Cu-Sn compound Cu$_{6}$Sn$_{5}$ (C2/c, #15) by r²SCAN+D4 => single-crystal elastic constant C33 154 GPa, single-crystal elastic constant C44 39.1 GPa, single-crystal elastic constant C66 43.8 GPa
kagome Fe$_{3}$Sn$_{2}$ (R$\bar{3}$m, #166) by r²SCANh => spin moment at the Fe site 2.95 Bohr magnetons [expt.: ordered moment 2.1 μB (single crystal, for Fe, 5 K, saturation magnetization per Fe)]
Cs$_{2}$In$_{2}$(Te$_{4}$O$_{10}$)(TeO$_{3}$)$_{2}$ (P$\bar{1}$, #2) by DFT (PBE) => calculated electronic band gap 3.03 eV
LiCrGe$_{2}$O$_{6}$ pyroxene by optB86b-vdW => spin moment at the Cr site 2.31 Bohr magnetons [expt.: ordered moment 2.33 μB (for Cr)]